According to LDA, K6Yb3P5S20 [C2/c] has a volume per atom of 26.0 Å³ per atom.

At the RPBE level, cubic KMnF3 shows a volume per atom of 16.3 Å³ per atom. In the lab, KMnF3 (Pm-3m) shows a volume of 14.65 Å³/atom (293 K, diffraction).

At the r²SCAN level, monoclinic Cu2GeS3 [Cc, No. 9] shows a volume per atom of 18.4 Å³ per atom.

According to rVV10, CuV2S4 [Fd-3m] has a volume per atom of 17.4 Å³ per atom.